Simulation summary

crystal, symmetry, case, theory, remark, result
silver aluminum telluride (AgAl3Te5), "Cc, No. 9", -, r2SCAN, -, energy of formation -0.51 eV/atom
lithium beryllium cadmium phosphide (Li3BeCd2P3), "Cc, No. 9", -, HSE06, -, calculated least direct gap 2.19 eV
rubidium lithium tantalum oxide (RbLi2TaO4), "Ama2, No. 40", -, "the learned potential PET-MAD, at its own relaxed structure and not DFT's", -, "volume, as a learned potential alone relaxes it 14.79 Å³ per atom; formation energy, as a learned potential alone relaxes it -2.606 eV per atom; energy above rivals, as a learned potential alone relaxes it 20 meV per atom"
rubidium(I) oxide, "P6_3/mmc, No. 194", -, HSE06, -, calculated band gap 3.03 eV
Rb2PdAu2(CN)4, P-1, -, r2SCANh, -, volume 21.3 Å³/atom
lithium titanium oxide (Li4Ti3O8), "C2, No. 5", -, r2SCAN, -, volume 9.4 Å³/atom
AgCu3S5, R3m, -, r2SCAN+rVV10, -, net moment 0.00 μB/atom
intermetallic LuCr2Ga4, "I4/mmm, No. 139", -, r2SCAN, -, volume 16.3 Å³/atom
copper vanadium oxide (CuVO3), "C2/m, No. 12", -, r2SCAN+U, -, energy of formation -1.77 eV/atom
lanthanum chromium oxide (LaCr3O6), "C2/m, No. 12", -, r2SCAN+U, -, density 5.10 g/cm³; energy above competing phases 49 meV/atom
copper cobalt vanadium oxide (Cu3Co2V2O10), "P-3m1, No. 164", -, r2SCAN, -, density 3.25 g/cm³; energy above competing phases 67 meV/atom; cohesive energy 5.04 eV/atom
zircon-type lutetium orthoarsenate, -, -, r2SCAN, -, net moment 0.00 μB/atom
magnesium rhenium technetium oxide (Mg2ReTcO6), "R3, No. 146", -, r2SCAN, -, net moment 0.00 μB/atom
ScCo3BeB, P6/mmm, -, r2SCAN, -, volume 10.9 Å³/atom
CaSm2S2F4, "I4/mmm, No. 139", -, PBE, 4f levels left out, calculated least direct gap 1.65 eV
potassium silver sulfide (KAgS2), "P4/mbm, No. 127", -, HSEsol, -, volume 24.2 Å³/atom
ScGa5(BO3)6, "P-1, No. 2", -, r2SCAN, -, net moment 0.00 μB/atom
K2AgF6, C2/m, -, r2SCAN, -, volume 14.9 Å³/atom
antiperovskite Y3InC, -, -, r2SCAN, -, energy of formation -0.69 eV/atom
europium trihydroxide, "P2_1/m, No. 11", -, r2SCAN+rVV10, -, volume 10.0 Å³/atom
NbBeGe, Pnma, -, r2SCAN, -, net moment 0.00 μB/atom
Sr4MnTe5, R-3m, -, r2SCAN, -, density 4.70 g/cm³; energy above competing phases 87 meV/atom; cohesive energy 3.84 eV/atom
lithium scandium zirconium oxide (LiScZrO4), "Pmc2_1, No. 26", -, HSE06, -, calculated least direct gap 5.63 eV
scandium hafnium cobalt arsenide (ScHfCoAs2), "R3m, No. 160", -, r2SCAN, -, energy of formation -1.05 eV/atom
intermetallic Ti3VMo3, "P2/m, No. 10", no spin, r2SCAN+rVV10, -, density 7.38 g/cm³; cohesive energy 5.44 eV/atom; states at Fermi level 1.128 per eV per atom
cubic K2LiAlF6, Fm-3m, -, "r2SCAN, Reuss's bound at 300 K", -, Reuss bulk modulus at 300 K by r2SCAN 49 GPa
strontium cobalt ruthenium oxide (Sr2CoRuO6), "I4/m, No. 87", -, r2SCAN, -, largest atomic moment 2.83 μB; magnetisation 0.00 T; lead of parallel spins over the best other order -72 meV per magnetic atom
SmSbTe, "P4/nmm, No. 129", -, "the Hubbard-I limit (on PBEsol, with multiplets scaled to measurement)", -, height of the empty 4f level above the Fermi level 1.38 eV; valence of the lanthanide in the Hubbard-I limit 3
europium gallium silicide (EuGaSi), "P-6m2, No. 187", -, r2SCAN, -, net moment 0.00 μB/atom
tungsten(III) fluoride, "Pm-3m, No. 221", -, r2SCAN+U, -, largest atomic moment 1.50 μB; magnetisation 0.00 T; lead of parallel spins over the best other order -110 meV per magnetic atom
SrMnAsH, "P4/nmm, No. 129", -, r2SCAN, -, energy of formation -0.90 eV/atom
AgTaO3, R-3c, -, r2SCAN, -, share of O p in the valence edge 46 %; share of Ag d in the valence edge 52 %